Co3B in Pnma | r²SCAN | atomic volume 9 Å3/atom [experiment: volume = 9.54 Å³/atom (diffraction)]
Cu2GaAlO4 in P2/m, No. 10 | r²SCAN | atomic volume 10 Å3/atom
Sn2Te3 in R-3m, No. 166 | r²SCAN | atomic volume 33 Å3/atom
ordered Ta3W1.5Mo0.5 in P21/m, No. 11 | r²SCAN | atomic volume 17 Å3/atom
Ce3HgO in Pm-3m, No. 221 | r²SCAN+rVV10 | atomic volume 24 Å3/atom
LiScSiO4 in Pnma, No. 62 | HSE06 | atomic volume 11 Å3/atom [experiment: volume = 10.70 Å³/atom (diffraction)]
GeSeS in P21/c, No. 14 | HSE06+D3 | atomic volume 27 Å3/atom
Sb2TeSe2 in R3m, No. 160 | HSE06+D3 | atomic volume 27 Å3/atom [experiment: volume = 28.79 Å³/atom (diffraction)]
Si53Sb in F-43m | HSE06 | atomic volume 20 Å3/atom
TbTeI in Pmmn, No. 59 | rev-vdW-DF2 | atomic volume 38 Å3/atom
Ca7Zn24GeO32 in P1, No. 1, non-spin-polarized | B3LYP | atomic volume 13 Å3/atom
Co5Te4O11Cl4 in P-1, No. 2 | r²SCAN+U+rVV10 | atomic volume 16 Å3/atom